Simulation summary

RbAlMo2O8 (rubidium aluminum molybdate) (P-3); G0W0 with the Bethe-Salpeter equation (from r²SCAN); theoretical optical gap by G0W0 and the Bethe-Salpeter equation: 4.44 eV; energy of the lowest direct exciton by G0W0 and the Bethe-Salpeter equation: 4.45 eV; theoretical binding energy of the exciton that the optical gap counts: 2.55 eV
Ba2CaB6O12 (R-3m); G0W0 with the Bethe-Salpeter equation (from r²SCAN) (remark: estimated for the indirect exciton, with the direct one at 7.21 eV); theoretical optical gap by G0W0 and the Bethe-Salpeter equation: 7.09 eV [measured: Ba2CaB6O12 (R-3): optical gap = 6.97 eV (single crystal, UV transmission cutoff)]
Li2BeF4 (R-3); G0W0 with the Bethe-Salpeter equation (from r²SCAN); theoretical optical gap by G0W0 and the Bethe-Salpeter equation: 11.33 eV; energy of the lowest direct exciton by G0W0 and the Bethe-Salpeter equation: 11.33 eV; theoretical binding energy of the exciton that the optical gap counts: 1.96 eV
Li3AlP2 (Ibam); G0W0 with the Wannier-Mott model (from r²SCAN) (remark: with the Wannier-Mott model standing in for that equation); theoretical optical gap by G0W0 and the Bethe-Salpeter equation: 2.85 eV [measured: Li3AlP2 (Cmce): band gap = 2.45 eV (powder, UV-Vis reflectance)]
Cs2Cd3Nb2S9 (P1); G0W0 with the Bethe-Salpeter equation (from r²SCAN); theoretical optical gap by G0W0 and the Bethe-Salpeter equation: 2.66 eV; energy of the lowest direct exciton by G0W0 and the Bethe-Salpeter equation: 2.66 eV; theoretical binding energy of the exciton that the optical gap counts: 0.93 eV
NaLi2TaTe4 (P-42m); G0W0 with the Bethe-Salpeter equation (from r²SCAN) (remark: estimated for the indirect exciton, with the direct one at 2.46 eV); theoretical optical gap by G0W0 and the Bethe-Salpeter equation: 2.20 eV
BaSrHg2O4 (R-3m); G0W0 with the Bethe-Salpeter equation (from r²SCAN); theoretical optical gap by G0W0 and the Bethe-Salpeter equation: 3.68 eV; energy of the lowest direct exciton by G0W0 and the Bethe-Salpeter equation: 3.68 eV; theoretical binding energy of the exciton that the optical gap counts: 0.95 eV
LiMg2AlF8 (P312); G0W0 with the Bethe-Salpeter equation (from r²SCAN); theoretical optical gap by G0W0 and the Bethe-Salpeter equation: 11.87 eV; energy of the lowest direct exciton by G0W0 and the Bethe-Salpeter equation: 11.87 eV; theoretical binding energy of the exciton that the optical gap counts: 1.37 eV